First-principles data

Compound  Symmetry  Case  Method  Remark  Result  experimental value
SnSiO4  P-421m  neutral Si vacancy, 24-atom cell  mBJ  doubtful  calculated widest band gap in the vicinity of the Fermi level 0.949 eV  -
Na₈Li₄Mn₂BrCl₁₅  #115  -  HSEsol  -  calculated widest band gap in the vicinity of the Fermi level 5.147 eV; calculated energy of the lowest unoccupied state relative to the highest occupied state 5.147 eV; largest local spin magnetic moment μ_spin 4.498 μB  -
CsKAg₄Cl₄IBr  #6  neutral interstitial Li atom, 24 atoms/cell  GGA-PBEsol  -  calculated widest band gap in the vicinity of the Fermi level 1.412 eV; calculated energy of the lowest unoccupied state relative to the highest occupied state 0.000 eV  -
GaAl₄Sb₅  #8  neutral Sb on the Al site (site 2 of 2), 50 atoms/cell  GGA-PBEsol  doubtful  calculated widest band gap in the vicinity of the Fermi level 0.454 eV; calculated energy of the lowest unoccupied state relative to the highest occupied state 0.454 eV  Al0.8Ga0.2Sb (alloy, F-43m): band gap 1.49 eV (300 K, cast ingot, p-type 8.6e17 to 2.8e18 cm-3, optical)
KLaTi2O6  Pmm2  -  GGA-PBE  -  calculated widest band gap in the vicinity of the Fermi level 1.834 eV; calculated energy of the lowest unoccupied state relative to the highest occupied state 1.834 eV  -
BeCd2Te3  P3m1  -  HSEsol  -  calculated widest band gap in the vicinity of the Fermi level 1.879 eV; calculated energy of the lowest unoccupied state relative to the highest occupied state 1.879 eV  -
2H-SiC  #186  neutral interstitial Li atom, biaxially strained by +1.5% in the (0001) plane, cell of 36 atoms  PBE+D3  -  calculated widest band gap in the vicinity of the Fermi level 2.579 eV; calculated energy of the lowest unoccupied state relative to the highest occupied state 0.000 eV  undoped SiC (2H, P63mc): band gap 3.3 eV
SiSSe  P1  -  GGA-PBE  -  calculated widest band gap in the vicinity of the Fermi level 2.662 eV; calculated energy of the lowest unoccupied state relative to the highest occupied state 2.662 eV  -
MgZnO₂  #156  -  HSE  -  calculated widest band gap in the vicinity of the Fermi level 3.502 eV; calculated energy of the lowest unoccupied state relative to the highest occupied state 3.502 eV  Mg0.5Zn0.5O (alloy): band gap 4.5 eV (film)
Cd₄Se₃Te  #156  neutral Se-site vacancy (site 1 of 3), 32 atoms/cell  SCAN  -  calculated widest band gap in the vicinity of the Fermi level 0.812 eV; calculated energy of the lowest unoccupied state relative to the highest occupied state 0.812 eV  -
CdZn7S8  P3m1  P substituting for S (site 3 of 8), 12.5% P  HSE06+D3(BJ)  doubtful  calculated widest band gap in the vicinity of the Fermi level 1.770 eV; total spin moment per cell 0.000 μB; largest local spin magnetic moment μ_spin 0.000 μB  -
BaTiO₃  #6  neutral interstitial Li atom, 30 atoms/cell  GGA-PBEsol  -  calculated widest band gap in the vicinity of the Fermi level 2.020 eV; calculated energy of the lowest unoccupied state relative to the highest occupied state 0.000 eV  undoped BaTiO3 (P4mm): band gap 3.05 eV (ceramic, 298 K)
Hf₂ZrSe₆  #164  -  HSE06@PBE  -  calculated widest band gap in the vicinity of the Fermi level 0.926 eV; calculated energy of the lowest unoccupied state relative to the highest occupied state 0.926 eV  -
SnSi₅C₆  #156  -  B3LYP  -  calculated widest band gap in the vicinity of the Fermi level 2.253 eV; calculated energy of the lowest unoccupied state relative to the highest occupied state 2.253 eV  -
InGaAl₂O₆  #146  neutral Ga-site vacancy, 40 atoms/cell  PW91  -  calculated widest band gap in the vicinity of the Fermi level 2.961 eV; calculated energy of the lowest unoccupied state relative to the highest occupied state 0.000 eV  -
Al₆Sb₄AsP  #3  Sn-for-Sb substitution (site 1 of 2), 1-in-8 replacement  GGA-PBE  -  calculated widest band gap in the vicinity of the Fermi level 0.457 eV; calculated energy of the lowest unoccupied state relative to the highest occupied state 0.000 eV  -
WMoO₆  #6  Ta-for-W substitution, 1-in-4 replacement  HSE  doubtful  calculated widest band gap in the vicinity of the Fermi level 1.857 eV  -
GaAl2PAs2  P3m1  neutral Ga vacancy, 24-atom cell  PBEsol+D3(BJ)  doubtful  calculated widest band gap in the vicinity of the Fermi level 0.991 eV  -
SnGeSeTe  R3m  Sb substituting for Te, 1 in 7  LDA  -  calculated widest band gap in the vicinity of the Fermi level 0.273 eV; calculated energy of the lowest unoccupied state relative to the highest occupied state 0.000 eV  -
Mo₂S₃Se  #156  Cl-for-Se substitution, 1-in-4 replacement  rSCAN  -  calculated widest band gap in the vicinity of the Fermi level 0.643 eV; calculated energy of the lowest unoccupied state relative to the highest occupied state 0.000 eV  Mo2S3Se (alloy, P63/mmc): optical gap 1.79 eV (1 layer, photoluminescence)
double perovskite Cs2AgInF6  Fm-3m  O substituting for F, 16.7% O  PBEsol0  doubtful  calculated widest band gap in the vicinity of the Fermi level 1.579 eV  -
AgAlSeTe  #24  -  PBE+D3  -  calculated widest band gap in the vicinity of the Fermi level 1.248 eV; calculated energy of the lowest unoccupied state relative to the highest occupied state 1.248 eV  -
AlTaO4  Pbcn  -  PBE+rVV10L  -  calculated widest band gap in the vicinity of the Fermi level 3.390 eV; calculated energy of the lowest unoccupied state relative to the highest occupied state 3.390 eV  -
Ga2Al5As5Sb2  Cm  Zn substituting for Al (site 1 of 5), 1 in 15  GGA-PBEsol  -  calculated widest band gap in the vicinity of the Fermi level 0.391 eV; calculated energy of the lowest unoccupied state relative to the highest occupied state 0.000 eV  -